DFT results

Ta₂NbW₃ intermetallic (P4/mmm) by PBEsol -> volume 16.5 Å³/atom
In4BiSb3 (P-43m), +1.6% uniaxial strain along [001] by vdW-DF2 -> lowest optical phonon at the zone centre (negative if imaginary) 28.88 cm⁻¹
pyrite-type PbO₂, +1.5% [110]/[001] shear strain by PBEsol (remark: without LO-TO splitting) -> highest zone-center phonon 537 cm-1 [measured: unstrained PbO2 (P42/mnm): highest zone-centre phonon = 653 cm⁻¹ (Raman)]
trigonal BaSi₂, pressure: 6 GPa by r²SCAN -> lattice constant a 3.965 Å, lattice constant c 5.124 Å, density 4.604 g/cm³, mean distance to the nearest neighbour 2.649 Å, shortest distance from Ba to its first shell of neighbours 3.232 Å, longest distance from Ba to its first shell of neighbours 3.232 Å [measured: BaSi2 (P-3m1) at ambient pressure: a = 4.065, c = 5.347 Å (polycrystal, powder XRD); BaSi2 (high-pressure form, EuGe2 type, P-3m1): density = 4.26 g/cm³]
In₇PAs₄Sb₂ (R3m) by PET-MAD-S 1.6 (machine-learned potential) -> shear modulus (Hill average) 23.73 GPa, Young's modulus (Hill average) 61.85 GPa, elastic constant C11 87.71 GPa, elastic constant C12 36.50 GPa, elastic constant C13 30.93 GPa, elastic constant C33 99.36 GPa
alpha-V₂O₅ (Pmmn), +3% (100) biaxial strain, out-of-plane dimension fixed by PBEsol (remark: without LO-TO splitting) -> highest zone-center phonon 1036 cm-1 [measured: unstrained V2O5 (layered V2O5 (PDF 41-1426), Pmmn): highest zone-centre phonon = 996 cm⁻¹ (powder, operando Raman spectroscopy)]
ordered In₀.₅Al₀.₂₅Ga₀.₂₅S (Cm), +1% (010) biaxial strain, out-of-plane dimension fixed by r²SCAN -> mean distance to the nearest neighbour 2.405 Å, shortest distance from S to its first shell of neighbours 2.232 Å, longest distance from S to its first shell of neighbours 2.315 Å
Ir₂Hg₅ intermetallic (C2/m) by PBEsol -> volume 21.7 Å³/atom
ordered In₁.₅Ga₀.₅NAs (Cm), +1% (010) biaxial strain, out-of-plane dimension fixed by GAM -> lowest optical phonon at the zone centre (negative if imaginary) 54.71 cm⁻¹
Sc2In3AlN6 (Cmmm) by PBEsol -> volume 11.5 Å³/atom
zinc-blende ZnSe, +2.25% [110]/[001] shear strain by sX-LDA -> computed band gap 2.23 eV [measured: unstrained ZnSe (cubic, F-43m): band gap = 2.8 eV]
Ga₂PN (P4/mmm) by r2SCAN+SOC -> density of states within about 0.4 eV of the Fermi level 0.365 states/eV per atom